DFT results

According to r2SCAN meta-GGA, Rh<sub>2</sub>CaSi<sub>2</sub> (space group I4/mmm) has a heat of formation of -1.0 eV per atom.
At the r2SCAN meta-GGA level, demicheleite-(Cl) (BiSCl) (space group Pnma) shows an electron band mass of 0.69 m_e.
According to r2SCAN+rVV10, averaged at 300 K, AgSr<sub>2</sub>LiAs<sub>2</sub> (space group P-6m2) has a ⟨m<sub>h</sub>*⟩ of 0.248 m_e.
At the r2SCAN meta-GGA level, Pb<sub>2</sub>CaF<sub>6</sub> (space group I4/mmm) shows a total magnetic moment per atom of 0.0 Bohr magnetons per atom.
According to the Bethe-Salpeter equation (on r2SCAN's bands), Pb<sub>3</sub>P<sub>4</sub>O<sub>13</sub> (space group P-1) has a total oscillator strength per unit volume of the lowest-energy bright exciton of 0.58 per nm³, an exciton singlet–triplet splitting of 372.4 meV, an oscillator strength f of the lowest-energy bright exciton, maximized over light polarization of 1.7 per nm³, a lowest singlet exciton binding energy from the Bethe–Salpeter equation of 0.672 eV, a splitting between the lowest singlet and the lowest bright exciton of 62 meV and a splitting between the lowest singlet and the first non-dark singlet of 62 meV.
According to r2SCAN meta-GGA, Li<sub>5</sub>BCH<sub>2</sub> (space group P-3m1) has a total magnetic moment per atom of 0.0 Bohr magnetons per atom.
According to r2SCAN meta-GGA, Sn<sub>2</sub>IrSr (space group Cmcm) has an electron-phonon resistivity at 300 K of 25 micro-ohm cm.
According to r2SCAN+rVV10, W<sub>3</sub>MgNa<sub>4</sub>O<sub>12</sub> (space group Cc) has a total magnetic moment per atom of 0.0 Bohr magnetons per atom.
According to r2SCAN meta-GGA, Na<sub>3</sub>NbSbO<sub>14</sub>P<sub>3</sub> (space group Cc) has a total magnetic moment per atom of 0.0 Bohr magnetons per atom.
According to HSE06 hybrid DFT, rucklidgeite (Bi<sub>2</sub>PbTe<sub>4</sub>) has a theoretical E<sub>g</sub> (direct) of 0.94 eV.
At the r2SCAN meta-GGA level, SrRa<sub>2</sub>I<sub>6</sub> (space group Immm) shows a total magnetic moment per atom of 0.0 Bohr magnetons per atom.
According to r2SCAN meta-GGA, GdScIr2H4 (space group Amm2) (remark: the magnetic order is undecided) has a largest atom-resolved magnetic moment of 6.87 μ_B, a μ<sub>0M</sub> of 0.00 T, an abs(P(E<sub>F</sub>)) of 0.0 % and an energy change from FM to the most stable non-FM ordering of -3.2 meV per magnetic atom.
At the DFT-LDA level, half-Heusler TiFeTe (compare: mixture) shows a LDA equilibrium volume of 15.90 Å^3/atom and a formation energy in the local density approximation of -0.613 eV per atom.
At the r2SCAN, from the optical spectrum level, CaHf2TiN4 (space group R-3m) (wavelength: 633, thickness: 10) shows an intraband plasma frequency of 3.74 eV.
According to DFT (PBEsol), C₅ErNb₄ (space group R-3m, No. 166) has a bulk modulus K of 278 GPa.
According to DFT (PBEsol), Th<sub>2</sub>YbLa<sub>2</sub> (space group R-3m) has an electron-phonon resistivity at 300 K of 50 micro-ohm cm.
According to HSE06 hybrid DFT, MgBiO<sub>3</sub>F (space group Amm2) has a theoretical band-gap energy of 1.4 eV.
According to r2SCAN meta-GGA, NbCsO<sub>3</sub> (space group C2/m) has a volume per atom of 18 Å^3/atom. Experimentally, NbCsO3 (P21/c) has a volume of 18.67 Å³/atom (diffraction).
At the r2SCAN+rVV10, for the best-conducting or the mean polarisation level, NbTaCCl<sub>2</sub> (space group R3m) shows a photon energy at which the interband ε<sub>2</sub> reaches 1 for the best-conducting or the mean polarization of 0.76 eV and a lowest plasmon energy ħω_p (highest-conductivity or averaged polarization) of 0.66 eV.
According to r2SCAN+rVV10, for the best-conducting or the mean polarisation, CuNaP (space group P6<sub>3</sub>/mmc) has a lowest plasmon energy ħω_p (highest-conductivity or averaged polarization) of 2.48 eV.
According to a calculation of effective masses (r2SCAN on HSE06's structure, without spin-orbit coupling), CdSbAsO6 (space group P312) has an effective hole mass m<sub>h</sub>* along the direction of smallest mass of 2.65 m_e, a largest principal effective mass of holes of 7.83 m_e, a separation ΔE between the top valence band and the next lower band at the hole band edge of 0.19 eV, a smallest r²SCAN direct gap between the first and second conduction bands near the band edge of 3.66 eV and a smallest separation ΔE<sub>min</sub> to the next band for near-edge hole states of 0.01 eV.
At the r2SCAN meta-GGA level, TiO2 (space group Fd-3m) shows a theoretical band-gap energy of 2.2 eV. Experimentally, TiO2 (TiO2(B)) has a band gap of 3.0 eV (n-type).
At the r2SCAN, of the electrons alone, at long wavelengths level, AlNaSiO<sub>4</sub> (space group P1) shows a refr. index of 1.509 and a birefringence of 0.002. In experiments on AlNaSiO4 (nepheline, P63), the refractive index is 1.542 (at 589 nm) and the size of the birefringence is 0.005 (single crystal, at 589 nm).
At the r2SCAN meta-GGA level, Ga<sub>3</sub>Ni<sub>4</sub> (space group R-3) shows a heat of formation of -0.3 eV per atom.